Calculated properties

Hf2SnBaO6 (P4/mmm) was studied in PBE+U, where its mean atomic volume equals 14.5 Å³ per atom.
Within PBEsol, Nb2TaN3 (Cm) (-0.8% (001) biaxial strain) is found to have a mean atomic volume of 10.5 Å³ per atom.
Within PBEsol, Hf2YLaO7 (Imma) (+0.5% (100) biaxial strain) is found to have a mean atomic volume of 13.4 Å³ per atom.
Experimentally, unstrained TiO2 (I41/amd) has a volume of 11.36 Å³/atom (diffraction). anatase TiO2 (I41/amd) (+1% uniaxial strain along [001]) was studied in LDA, where its mean atomic volume equals 11.1 Å³ per atom.